DFT results

- magnesium cadmium mercury telluride Mg4CdHgTe6 in No. 1: r2SCAN formation energy -0.83 eV per atom
- LaSH in No. 187: r2SCAN minimum optical phonon frequency ω_min at the Γ point (imaginary modes negative) 202.2 cm-1
- sodium manganese chloride Na3MnCl5 in No. 140: PET-OMat-S (machine-learned potential) minimum optical phonon frequency ω_min at the Γ point (imaginary modes negative) -69.54 cm-1
- delafossite PdCoO2: PBEsol+DMFT calculated E_gap 0.00 eV; vs observed: band gap 0 eV (a metal, no gap)